Calculated properties

- VSnSe2S2 (space group Pm), 1 + 1 superlattice: PBE+D3(BJ) formation energy -0.54 eV per atom
- indium aluminum gallium oxide (In2AlGaO6) (space group R3): PBEsol (remark: doubtful: it includes the strain energy of another functional's geometry) formation energy -2.07 eV per atom
- PbSnSi2Ge4 (space group P3m1), 1:1 superlattice: PBEsol volume 25.5 Å³ per atom
- Nb5TaC3N3 (space group P31m), 1:1 superlattice: SevenNet-0 (machine-learned potential) shear modulus (Hill average) 97.39 GPa, Young's modulus (Hill average) 262.4 GPa, highest zone-centre vibration of the computed cell 640.0 cm⁻¹, Poisson's ratio (Hill average) 0.347, longitudinal speed of sound in a polycrystal 6.836 km/s, transverse speed of sound in a polycrystal 3.305 km/s
- magnesium antimonide (Mg3Sb2) (space group P-3m1): PBEsol volume 25.8 Å³ per atom; vs lab value: volume = 26.18 Å³/atom (diffraction)
- NiPtFe2 intermetallic (space group P4/mmm), 1:1 superlattice: PBE formation energy -0.12 eV per atom
- lithium bismuthate (LiBiO3) (space group R-3c): SevenNet-0 (machine-learned potential) elastic constant C44 59.05 GPa, highest zone-centre vibration of the computed cell 573.4 cm⁻¹, Poisson's ratio (Hill average) 0.278, longitudinal speed of sound in a polycrystal 4.915 km/s, transverse speed of sound in a polycrystal 2.727 km/s, elastic Debye temperature 387.8 K
- barium strontium fluoride (BaSrF4) (space group P4/nmm), 2:2 superlattice: PBE volume 18.6 Å³ per atom